Crystal, Symmetry, System, Method, Remark, Result, measured
"amorphous mixed oxide of indium, gallium and zinc in the atomic proportions 4:1:1", -, "O atom (bonded to 1 Ga and 3 Zn; 2.57 Å from the defect) at interstitial H (charge -1; as H on metal; nearest metals Zn at 1.7 Å, Ga at 1.7 Å, Zn at 2.3 Å, Zn at 2.7 Å and Ga at 3.1 Å)", r²SCAN, "not checked against measurements; a learned potential made the glass; usually not the lowest form at this charge; without the cell's charged background, about 0.2 eV higher per unit of positive charge; with the core hole its sign may differ", initial-state O 1s core-level binding energy shift relative to the O average in the defect-free film 0.29 eV; initial-state O 1s core-level binding energy shift relative to the same atom in the defect-free structure 0.01 eV, -
Ir(C2H5)(CO)3 adsorbed on Ir(111), -, -, rev-vdW-DF2, "this method missed its lab check; a ligand is bound by another atom than usual; some starts fell apart, so it may be short-lived", "formation energy taking Ir(s), CH4(g), H2O(g) and H2(g) as the reference states 4.54 eV", -
gas-phase dissociative electron attachment e⁻ + ZrF4(NHMe2) → ZrF3(NHMe2)⁻ + F, -, -, ωB97M-V//ωB97X-D3(BJ), not checked against measurements, thermochemical reaction threshold ΔE(0 K) 6.42 eV, -
"Sc-doped layered hexagonal GaN (25% of cation sites, layers held flat)", -, "clamped to the wurtzite phase's (0001) plane at +2% biaxial strain, one quasi-random Ga36Sc12N48 cell", HSE06 on r2SCAN+rVV10 geometries, not checked against measurements, ΔE vs. wurtzite film 293.0 meV per formula unit, -
amorphous Na2Si2O5, -, "reaction Si-O + H2O → Si-OH + H-O of one molecule with one Si-O bond, at one 1.56 Å bond picked as typical, with the attacked Si bonded to 4 O, and the leaving O to 1 Si and 3 Na at angles of 112°, 113° and 144° to the bond", r2SCAN+rVV10, this method missed its lab check on reaction energies; a learned potential made the glass; other bonds change too; the search is unsure in glasses with a metal; the attacked bond doesn't fully break; includes a lasting rearrangement of the glass, "Δ_rE relative to the infinitely separated molecule and glass, negative if exoergic 0.04 eV", -
amorphous InGaZnO4 quenched at 270 K/ps, -, "In atom (bonded to 5 O; to 6 O without the defect; 3.32 Å from the defect) at interstitial H (charge -1; as H on metal; nearest metals Zn at 1.6 Å, In at 1.8 Å, Zn at 3.0 Å, Ga at 3.2 Å and In at 3.3 Å)", r²SCAN, "such values missed their lab check, which had only other elements; a learned potential made the glass; usually not the lowest form at this charge; includes a lasting rearrangement of the glass", ¹¹⁵In NQCC (C_Q) 260 MHz; η (EFG) 0.54, -
CF3I adsorbed on hydroxylated α-cristobalite SiO2(101) with 4.9 single Si–OH groups per nm², -, "coverage 0.61 per nm², intact", r2SCAN+rVV10, -, smallest interatomic distance between non-bonded adsorbate I and surface H atoms 3.00 Å; largest change in iodine-carbon bond length on adsorption 0.009 Å; largest change in carbon-fluorine bond length on adsorption -0.001 Å, -
otherwise H-passivated 4H-SiC(000-1) surface with bilayer-high steps, -, "reaction H2O(g) → OH* + H* (dissociative adsorption; OH goes to the Si atom and H to the C atom) at an atom of a step's edge and a top atom bonded to it (bare Si and bare C), 2.62 nm² cell", r2SCAN+rVV10, -, "d(O–Si) at the TS (bond formed) 1.87 Å; d(H–C) at the TS (bond formed) 1.74 Å; R(O-H) in the transition-state geometry, bond broken 1.10 Å; lower bound on the size of the imaginary frequency along the reaction coordinate at the TS 691 1/cm", -
pair of neutral Sc and In atoms in vacuum, -, "lowest electronic state found, head-on collision, by centre-of-mass energy", scalar-relativistic Hartree-Fock, not checked against measurements, closest-approach distance at 1 eV 2.390 Å; closest-approach distance at 3 eV 2.122 Å; closest-approach distance at 10 eV 1.781 Å; closest-approach distance at 30 eV 1.449 Å; closest-approach distance at 100 eV 1.114 Å; closest-approach distance at 300 eV 0.839 Å, -
orthorhombic TiSi2, "Fddd, orthorhombic", "self-supporting film (orientation (001), thickness 1.07 nm), with a the shortest axis and c the longest, 5 atomic layers, with 5.1 F atoms/nm² adsorbed in an ordered layer on the top face, 300 K, current along [100]", r²SCAN, not checked against measurements, width-normalized ballistic conductance 5.29 G₀/nm; ballistic conductance per unit area 0.385 ×10¹⁵ S/m²; specific ballistic conductance (G/A) divided by its bulk value 0.575; conductivity relative to bulk at the same constant relaxation time 0.390, -
bare Ag(111), -, "ordered monolayer of the phosphonic acid C10H6F17O3P (R-PO(OH)2 → RPO3H* + ½ H2, R = 1H,1H,2H,2H-perfluorodecyl), 2.78 molecules per nm², 1 per cell", optB88-vdW on rev-vdW-DF2 geometries, not checked against measurements; noisy by about 0.05 eV, work function of the bare surface 4.79 eV, -
polar o-phase (Pca21) Hf0.5Zr0.5O2 (010) film with 6 layers of metal ions and vacuum on both sides, -, "polar axis c, Hf and Zr in alternate planes, at +3% biaxial strain, bare", r2SCAN+rVV10, not checked against measurements, "mean bond length in cation plane 1 from each surface, averaged over both sides 2.079 Å; mean bond length in cation plane 2 from each surface, averaged over both sides 2.159 Å; mean bond length in cation plane 3 from each surface, averaged over both sides 2.162 Å", -
SiHN(C(CH3)(NCH3))(CH3) adsorbed on Ru/Si-terminated CsCl-type RuSi(110), -, -, r2SCAN+rVV10//rev-vdW-DF2, the same calculation in rev-vdW-DF2 missed its lab check, formation energy w.r.t. CH4(g) + NH3(g) + SiH4(g) + H2(g) 2.95 eV, -
the reaction SiH4* + F* → SiH3* + HF* on Mo(110) precovered with 7.1 F per nm², -, 1.12 nm² cell, harmonic transition-state theory on rev-vdW-DF2, "this method missed its lab check on clean surfaces' barriers; the layer rearranges into a higher form than its reference, and a lower one may exist; an adsorbed state may be short-lived; only an estimate, as no saddle converged", "log10 of the reverse rate constant in s⁻¹ at 300 °C, per site at unit coverages 10.1", -
aqueous half-reaction [Co(C3H4N2)(H2O)5]³⁺ + e⁻ ⇌ [Co(C3H4N2)(H2O)5]²⁺, -, "ligand, in any protonation state: pyrazole", LC-ωPBE-D3(BJ)/SMD//B3LYP-D4 with no outer waters and a literature proton hydration energy, the same calculation in ωB97M-V/SMD missed its lab check; the method's mean absolute error on like measurements is 0.44 V, standard potential E° vs. SHE 2.44 V, -
a Si vacancy near the interface of SiO2 on the polar faces of 4H-SiC, -, "3.2 Å into the 4H-SiC from interface 1, the Si face, (0001), of 4H-SiC against SiO2, at a site bonded to 4 C", r²SCAN, one site in one model; the same calculation in HSE06 missed its lab check, (-1/-2) charge transition level above the VBM of 4H-SiC 1.72 eV; (-2/-3) charge transition level above the VBM of 4H-SiC 2.39 eV, -
reaction ZrCl* → Zr* + Cl* on Si-terminated ZrSi2(021) (axes c < a < b), -, -, harmonic transition-state theory on RPBE//rev-vdW-DF2, -, "base-10 logarithm of the forward reaction rate constant in s⁻¹ at 200 °C -5.3; base-10 logarithm of the forward reaction rate constant in s⁻¹ at 300 °C -2.2; base-10 logarithm of the forward reaction rate constant in s⁻¹ at 400 °C -0.1; log10 of the reverse rate constant in s⁻¹ at 300 °C, per site at unit coverages 6.3", -
N dangling bond (backed by three Ga) near the interface of SiO2 on the polar faces of GaN, -, "1.0 Å into the GaN from interface 2, the N face, (000-1), of GaN against SiO2, total charge 0, reaction: N• + H2 → N-H + H", LC-ωPBE, one path at one site in one model; the products have a lower arrangement; not checked against measurements, final-state energy relative to the isolated neutral dangling bond and gas-phase H2 0.09 eV, -
"fluorinated α-Al2O3(0001), with 10.2 F per nm²", -, "reaction Al* + 3 F* + Hacac(g) → Al vacancy + AlF2(acac)(g) + HF(g) at a top Al atom (originally bonded to 3 F and 3 O), in a rebuilt form of the surface, 1.37 nm² cell", r2SCAN+rVV10, "this method missed its lab check on which materials etch; the starting site has a lower form; the surface has many rebuilt forms, and lower ones may exist", "overall reaction energy, normalised to the number of atoms removed 3.53 eV", -
interstitial H near the interface of h-BN on monolayer MoS2, -, "3.6 Å into the h-BN from interface 2, bonded to 1 N at charge +1, bonded to 2 B at charge -1", HISS, one site in one model; one charge is only metastable; includes a wider rearrangement of the stack; not converged with the cell's size; the same calculation in HSE06 missed its lab check, (+1/0) charge transition level above the VBM of monolayer MoS2 3.61 eV; (+1/-1) charge transition level above the VBM of monolayer MoS2 2.87 eV, -
tetragonal Al3V (213), "I4/mmm, tetragonal", "outer planes as cut: Al/Al/V/Al at depths of 0.0/0.4/0.7/1.1 Å, axes: 3.8 × 3.8 × 8.3 Å", RPBE//rev-vdW-DF2, not checked against measurements, surface energy γ (at mid-range chemical potentials) 1.5 J/m^2, -
P42/nmc HfO2 in which silicon atoms grouped on neighbouring sites replace 12.5% of the host cations, -, "stress-free, Hf28Si4O64 cell", r2SCAN+rVV10, "the tetragonal cell is distorted, and is tetragonal only on average", average Bader charge of Si 3.32 e; average Bader charge of Hf 2.74 e; average Bader charge of O -1.41 e, -
"e + Mo(CO)(N2) → N2 + Mo(CO)+ + 2e (dissociative ionization, gas phase)", -, -, ωB97M-V//ωB97X-D3(BJ), not checked against measurements; a ground state's spin is unsure, thermochemical reaction threshold ΔE(0 K) 6.80 eV, -
gaseous IrF5⁺, -, cation of: iridium pentafluoride, ωB97M-V//ωB97X-D3(BJ), -, spin degeneracy of the electronic ground state 4, -
amorphous-phase AlF3, -, "reaction Al* + F* + HI(g) → AlI* + HF(g) at a top Al atom (originally bonded to 5 F), 1.39 nm² cell", RPBE//r2SCAN+rVV10, not checked against measurements; one site of one small amorphous model, reaction energy of the ligand's uptake 0.50 eV, -
gaseous In(CF3)3, -, name: tris(trifluoromethyl)indium, ωB97M-V//ωB97X-D3(BJ), -, energy of the relaxed cation relative to the cation at the neutral geometry -1.46 eV; change in anion energy upon geometry optimization from the neutral structure -1.01 eV, -
hexagonal CuCaP, "P63/mmc, hexagonal", -, r²SCAN, -, lattice parameter a 4.010 Å; c lattice constant 7.894 Å, "a = 4.056, c = 7.805 Å (powder XRD)"
gaseous RuO(OH)⁻, -, anion of: hydroxooxoruthenium, ωB97M-V//ωB97X-D3(BJ), a ground state's spin is unsure, spin degeneracy of the electronic ground state 1, -
SnF4 surface with (001) orientation, -, "reaction Sn* + 4 F* + HCOOH(g) → Sn vacancy + SnF3(HCOO)(g) + HF(g) at a top Sn atom (originally bonded to 6 F), 1.65 nm² cell", RPBE//r2SCAN+rVV10, r2SCAN+rVV10 missed its lab check on which materials etch, "overall reaction energy, normalised to the number of atoms removed 1.44 eV", -
nonpolar orthorhombic Pbcn polymorph of HfO2, -, "clamped to the polar phase's (101) plane at +1% biaxial strain, in its own lowest orientation", PBEsol, not checked against measurements, relative energy with respect to the ferroelectric Pca2_1 film 71.4 meV per formula unit, -
gaseous BMe(AsH3)⁺, -, "doublet, cation of: (arsine)(methyl)boron", ωB97X-D3(BJ), -, charge on the B atom from Hirshfeld population analysis (HPA) 0.21 e; Hirshfeld charge on the CH₃ ligand 0.11 e; Hirshfeld charge on the arsine ligand 0.68 e; Hirshfeld spin population on the B atom 0.70; Hirshfeld spin population on CH₃ 0.10; Hirshfeld spin population on the arsine ligand 0.19, -
product complex of the gas-phase protolysis MoCp(CO)2(NO) + HI → MoI(CO)2(NO) + CpH, -, singlet, ωB97X-D3(BJ), -, separation of the hydrogen and carbon atoms between which the reaction forms a bond 1.10 Å; Mayer bond order of the new H–C bond made by the reaction 0.93, -